[r2SCAN+D3] ferroelectric LiTaO3 in R3c: formation energy per atom = -2.97 eV atom⁻¹ [lab value: formation enthalpy -1419.2 kJ/mol (hexagonal, 298 K)]
[r2SCANh] Sc5Sn3 in P63/mcm: formation energy per atom = -0.77 eV atom⁻¹
[r2SCAN+D3] SrMgSnSe4 in Fdd2: lattice parameter along the a axis = 21.774 Å, unit-cell edge length b = 21.894 Å, unit-cell edge length c = 13.413 Å [lab value: a = 21.76, b = 21.858, c = 13.406 Å (293 K, diffraction, on the paper's own axes)]
[r2SCAN+rVV10] marcasite-type OsP2 in #58: lattice parameter along the a axis = 5.095 Å, unit-cell edge length b = 5.900 Å, unit-cell edge length c = 2.933 Å [lab value: a = 5.084, b = 5.874, c = 2.904 Å (single crystal, 120 K, single-crystal X-ray diffraction, on the paper's own axes)]
[rev-vdW-DF2] orthorhombic CoP: B0 = 199 GPa
[DFT (r2SCAN)] B1 ThC: formation energy per atom = -0.41 eV atom⁻¹ [lab value: formation enthalpy -125.6 kJ/mol (298 K)]
[revPBE+D3, Reuss's bound, as under hydrostatic pressure] magnesite (MgCO3) in #167: B0 = 100 GPa [lab value: bulk modulus 108 GPa (calcite-type rhombohedral, 300 K, powder XRD in diamond-anvil cell)]
[PBE+D3] YAG (Y3Al5O12) in Ia-3d: elastic tensor component C33 = 315 GPa, elastic tensor component C44 = 107 GPa, elastic tensor component C66 = 107 GPa [lab value: C44 115 GPa (ultrasonic velocities)]
[RPBE] rock-salt BaO: polycrystalline shear modulus G = 32.4 GPa, isotropic Young's modulus = 82.7 GPa, isotropic Poisson ratio ν = 0.276, elastic tensor component C11 = 98.3 GPa, elastic tensor component C12 = 43.1 GPa, elastic tensor component C13 = 43.1 GPa [lab value: shear modulus 36 GPa (298 K), Poisson's ratio 0.287 (rock salt, 296 K, adiabatic, Hill average of single-crystal constants, ultrasonic pulse), C11 126 GPa, C12 48.1 GPa (single crystal, 293 K, ultrasonic)]
[revTPSS] A15 Cr3Ga: magnetization M = 0.00 μB/atom
[DD-RSH-CAM] alpha-BeO, on the r2SCAN structure: theoretical smallest direct band-gap energy Eg,dir = 11.71 eV [lab value: band gap 10.6 eV (wurtzite)]
[BEEF-vdW] ZnMn2O4 in I41/amd: volume per atom = 11.3 Å³ per atom [lab value: volume 10.80 Å³/atom (diffraction)]
[HSE06+D3] HoNiSb in #216: lattice parameter along the a axis = 6.176 Å [lab value: a = 6.262 Å (MgAgAs type (half-Heusler))]
[r2SCAN, corrected for spin-orbit coupling] Li2PbGeS4 in #121: formation energy per atom = -0.92 eV atom⁻¹
[LAK] tetragonal TlSe: lattice parameter along the a axis = 8.402 Å, unit-cell edge length c = 7.261 Å [lab value: a = 8.04, c = 7.01 Å (TlSe type)]
[RPBE] FeSi-type OsSi in P213: volume per atom = 13.9 Å³ per atom [lab value: volume 13.22 Å³/atom (diffraction)]
[DFT-PBE] hexagonal close-packed Mg: lattice parameter along the a axis = 3.195 Å, unit-cell edge length c = 5.190 Å [lab value: a = 3.209, c = 5.209 Å (hcp, 300 K)]
[vdW-DF2] LaCuOTe in #129: lattice parameter along the a axis = 4.296 Å, unit-cell edge length c = 9.845 Å [lab value: a = 4.181, c = 9.342 Å (Rietveld refinement of powder diffraction)]
[rVV10] LiN3 in #12: theoretical smallest direct band-gap energy Eg,dir = 4.04 eV
[revPBE] Fe2As in #129: formation energy per atom = -0.02 eV atom⁻¹
[r2SCAN+DMFT on the frontier bands at 600 K, paramagnetic] CuFeS2 in #122, on the r2SCAN structure: theoretical bandgap = 0.00 eV [lab value: band gap 0.53 eV]
[DFT (r2SCAN)] tetragonal Mn2B in #140: spin moment of manganese = 2.62 μ_B, spin moment of boron = 0.01 μ_B
[r2SCAN+rVV10] 413 MAX phase AlTi4N3: formation energy per atom = -1.70 eV atom⁻¹
[revPBE] alpha-MnSO4: lattice parameter along the a axis = 5.385 Å, unit-cell edge length b = 8.285 Å, unit-cell edge length c = 7.089 Å [lab value: a = 5.267, b = 8.046, c = 6.848 Å (diffraction, on the paper's own axes)]